Calculations on TiRu2MoN4 in P-3m1 (under 12 GPa) with mBEEF yield an average volume per atom of 9.5 Å³ per atom. Calculations on Na2ZnSnSe4 in I-42m with SevenNet-0 (machine-learned potential) yield an average volume per atom of 25.2 Å³ per atom. Calculations on HfTiGe2O8 in Imm2 (under biaxial strain of +0.75% in the (001) plane) with PBEsol yield an average volume per atom of 10.6 Å³ per atom. With PBEsol, we obtain for Cs4TlBi3 in Pmm2 an average volume per atom of 49.5 Å³ per atom. With rVV10, we obtain for C8H5IN4 in P-1 (at 3 GPa) an average volume per atom of 10.4 Å³ per atom. With PBEsol, we obtain for BaPtBiO6 in P-31c an average volume per atom of 16.3 Å³ per atom. Calculations on SrGe2I6 in C2/m (under biaxial strain of -1% in the (001) plane) with rev-vdW-DF2 yield an average volume per atom of 38.8 Å³ per atom. Calculations on ZnPb2S2Se in C2 with PBEsol yield an average volume per atom of 24.3 Å³ per atom. As measured, NiSi (Pnma) has a volume of 12.10 Å³/atom (diffraction). Calculations on NiSi in C2/m with optB88-vdW yield an average volume per atom of 12.3 Å³ per atom. Measurements on unstrained AuCuZn2 (Fm-3m) find a volume of 14.38 Å³/atom (diffraction). Calculations on AuCuZn2 in Pmmn (under biaxial strain of -2.4% in the (001) plane) with PBEsol yield an average volume per atom of 13.7 Å³ per atom. Calculations on Pb3HgSe2Te2 in Amm2 with HSE06 yield an average volume per atom of 32.2 Å³ per atom. Calculations on Cu2V2Se3S3 in Pm (under uniaxial strain of -0.75% in the [001] direction) with r2SCAN+D3(BJ) yield an average volume per atom of 17.7 Å³ per atom. With PBEsol, we obtain for HfZrB in P2/m an average volume per atom of 16.1 Å³ per atom. Calculations on Cs2PtBi2 in Cmcm with r²SCAN yield an average volume per atom of 42.0 Å³ per atom. Calculations on Sr2CoN2O8 in C2/m with r²SCAN yield an average volume per atom of 13.1 Å³ per atom. With PET-OMat-S (machine-learned potential), we obtain for Mn4FeGa in C2/m an average volume per atom of 12.0 Å³ per atom. With HSE06, we obtain for Au2Ag6As in Immm an average volume per atom of 17.7 Å³ per atom. Calculations on Si13C in Imm2 (under 10 GPa) with r²SCAN yield an average volume per atom of 17.0 Å³ per atom. Calculations on HfCo4Ge6 in I-42m with PBEsol yield an average volume per atom of 14.5 Å³ per atom. With rev-vdW-DF2, we obtain for AlIn2Se3 in P1 (under uniaxial strain of +1.2% in the [010] direction) an average volume per atom of 28.3 Å³ per atom. With r²SCAN, we obtain for WMnFeGa in F-43m an average volume per atom of 12.4 Å³ per atom. Calculations on CrIr3Ru2 in Amm2 (under uniaxial strain of -0.5% in the [010] direction) with SevenNet-0 (machine-learned potential) yield an average volume per atom of 13.8 Å³ per atom. Calculations on Pr2SeH4 in R-3m with MACE-MPA-0 (machine-learned potential) yield an average volume per atom of 14.7 Å³ per atom. Calculations on Ti2Tl3 in Fdd2 with PET-OMat-S (machine-learned potential) yield an average volume per atom of 22.1 Å³ per atom.